Computed values

Formula; Symmetry; System; experimental value; Theory; Remark; Result
Zr4Al2SbP; Pm; +1.5% biaxial strain in the (001) plane; -; DFT-PBE; -; "density of states N(E) averaged over approximately EF ± 0.2 eV 0.325 states/eV per atom; energy relative to the unstrained structure 4.551 meV per atom; mean biaxial stress (tension positive) 2.524 GPa"
Cs2AgBiBr6 double perovskite; -; -; -; DFT-PBEsol; -; electron effective mass 0.28 mₑ
Ti2NBr; P-6m2; +1% biaxial strain in the (0001) plane; -; PET-OMat-S (machine-learned potential); without LO-TO splitting; highest phonon wavenumber at q = 0 (without LO–TO splitting) 417 1/cm
WMoS2Se2; P3m1; -1% biaxial strain in the (0001) plane; -; PBE+D3(BJ); -; "unit-cell parameter a 3.179 Å; unit cell dimension c 12.44 Å; D_calc 7.657 g cm⁻³; mean distance to the closest neighbouring atom 2.441 Å; minimum distance from S to its nearest neighbors 2.396 Å; longest S bond length in the first coordination shell 2.405 Å"
CoSn2; I4/mcm, #140; biaxially strained by +3% in the (001) plane, cell otherwise fixed; -; PET-OMat-S (machine-learned potential); -; lowest optical-branch frequency at the BZ center (negative for an imaginary mode) 87.19 1/cm
In3AlN3Sb; Pmm2, #25; -; -; PET-OMAD-S (machine-learned potential); -; enthalpy of formation 0.0 eV per atom
HfV3Si4; Pm, #6; -; -; PET-OMAD-S (machine-learned potential); -; "isotropic shear modulus μ (Hill approximation) 99.14 GPa; VRH Young's modulus 248.4 GPa; ν (Hill average) 0.253; aggregate compressional wave velocity VP 6.716 km/s; transverse acoustic velocity vT in polycrystalline form 3.862 km/s; θD from elastic constants 531.7 K"
CaB2SnO6; R-3; -; -; HSE06@PBE; -; computed band-gap energy 5.8 eV
Cs4TiSnI12; R-3m, #166; -; -; MACE-MPA-0 (machine-learned potential); -; enthalpy of formation -1.2 eV per atom
Sn2GePb; P3m1; -2% uniaxial strain along [0001]; -; PET-MAD-S 1.6 (machine-learned potential); -; volume 33 A^3/atom
8H-SiC; -; -; volume = 10.34 Å³/atom (8-layer polytype, diffraction); PET-MAD-S 1.6 (machine-learned potential); -; volume 10 A^3/atom
L12 PtNi3; Pm-3m; on the lattice of PtCu3; unstrained PtNi3 (Cu3Au type, Pm-3m): saturation moment per atom = 0.415 μB (0 K, ordered state); PW91; -; net spin moment 0.6 μB/atom